DFT results

With r2SCAN, we obtain for NaCON (space group R-3c) a highest vibration at Γ, without the longitudinal shift of 1600 cm⁻¹, a strongest Raman line between 120 and 400 cm⁻¹ of 162 cm⁻¹, a scattering efficiency of the strongest Raman line between 120 and 400 cm⁻¹ of 46.1 10⁻⁹ per cm and steradian, a scattering efficiency of all the Raman lines between 120 and 400 cm⁻¹, longitudinal ones aside of 69.1 10⁻⁹ per cm and steradian and a share of the strongest Raman line between 120 and 400 cm⁻¹ in the spectrum's area of 25 %. Calculations on Cs2Na3C2N7 (space group Fmmm) (temperature: 300) with PET-MAD, anharmonic (SCPH), at 300 K, on a structure that the potential relaxed and DFT didn't yield a volume at 300 K by SCPH in a learned potential of 16.86 Å³ per atom. Calculations on TaLiN2 (space group R-3m) with r2SCAN+rVV10 yield a net moment of 0.00 μB per atom. With r2SCAN, we obtain for Mn3MgN (space group Pm-3m) a density of 5.20 g/cm³, a cohesive energy of 3.52 eV/atom and a states at Fermi level of 0.575 per eV per atom. Calculations on SnHfS3 (space group Pnma) with r2SCAN+rVV10 yield a density of 5.52 g/cm³, an energy above competing phases of -12 meV/atom and a cohesive energy of 5.18 eV/atom. Experiment gives it a density of 5.578 g/cm³ (orthorhombic, calculated from X-ray cell). Calculations on BiY2I (space group R-3m) with r2SCAN yield an energy of formation of -0.91 eV per atom. Calculations on Sr2RuIr3 (space group R-3m) with r2SCAN yield a calculated band gap of 0.00 eV. With r2SCAN, we obtain for K2S3 (space group Cmc21) an energy of formation of -0.96 eV per atom. Experiment gives it a formation enthalpy of -467 kJ/mol, or -0.969 eV per atom (at 298 K, from a table of recommended values). Calculations on Al2SrGeO6 (space group Cmcm) (temperature: 300) with r2SCAN yield a lattice thermal conductivity in its best direction at 300 K by the Boltzmann equation in r2SCAN of 16.12 W/(m K), a lattice thermal conductivity in r2SCAN at 300 K in the worst direction of 7.50 W/(m K), a ratio of the lattice thermal conductivity in r2SCAN at 300 K in the best direction to that in the worst of 2.1, a mean lattice thermal conductivity with one isotope of each element at 300 K by the Boltzmann equation in r2SCAN of 13.16 W/(m K), a mean width of the phonons, as a share of their frequency, in r2SCAN at 300 K of 1.1 % and a share of the lattice thermal conductivity that is tunnelling between modes at 300 K by the Boltzmann equation in r2SCAN of 3 %. Calculations on Cu3Y3Sb4 (space group I-43d) with a learned potential, Reuss's bound at 300 K, on a structure that the potential relaxed and DFT didn't yield a Reuss bulk modulus at 300 K by a learned potential of 83 GPa. With r2SCAN+rVV10, we obtain for VK3O3S (space group P21/m) a density of 2.58 g/cm³, an energy above competing phases of -24 meV/atom and a cohesive energy of 4.61 eV/atom. With r2SCAN, we obtain for Sr2FeO3 (space group Immm) a largest atomic moment of 3.30 μB, a magnetisation of 0.00 T and a lead of parallel spins over the best other order of -120 meV per magnetic atom. Measurements on Sr2FeO3 (phase not stated) find an ordered moment of 3.1 μB (for Fe). With PBEsol, we obtain for PaSb (space group Fm-3m) a volume of 28.2 Å³ per atom. Calculations on Cs5LaTe8 (space group I-4) with r2SCAN+rVV10 yield a calculated band gap of 0.77 eV. Calculations on ordered K0.5Li1.5Se (space group Pmn21) with r2SCAN+rVV10 yield a volume of 21.2 Å³ per atom. With r2SCAN, we obtain for Sn5AlSr2 (space group P4/mmm) a share of sunlight that a flat surface absorbs of 19 %, a plasmonic quality −ε1/ε2 at 532 nm of 1.54, a reflectance at 532 nm of 80 %, a transmittance of daylight through a film 10 nm thick of 18 % and a contrast of the reflectance between polarisations at 532 nm of 5 points. With r2SCAN, we obtain for AlRh2Sc (space group Fm-3m) a density of 7.80 g/cm³, an energy above competing phases of -24 meV/atom, a cohesive energy of 5.79 eV/atom and a states at Fermi level of 0.12 per eV per atom. Calculations on Ca2GeSbBr5 (space group P3m1) with r2SCAN+rVV10 yield a volume of 32.4 Å³ per atom. With r2SCAN, we obtain for MoNbCsN4 (space group P63) a calculated band gap of 1.47 eV. Calculations on VMo2Re (space group Fm-3m) with phonons alone in PBEsol, at 300 K yield a mean free path of electrons at 300 K of 10.1 nm. Calculations on BaKP (space group Pnma) with r2SCAN+rVV10 yield a volume of 32.5 Å³ per atom. With r2SCAN, we obtain for RhNiH2 (space group P4/nmm) an energy of formation of 0.03 eV per atom. Calculations on Ti3O (space group P-31m) with PBEsol with the coupling to phonons yield a Sommerfeld coefficient γ of 10.73 mJ/(mol K²). Calculations on In3SbTe3 (space group R3m) (temperature: 300, bands: hse06, carriers: holes, doping: 19) with strained cells' stresses (r2SCAN+rVV10) yield a longitudinal modulus, as AMSET was given it of 54 GPa.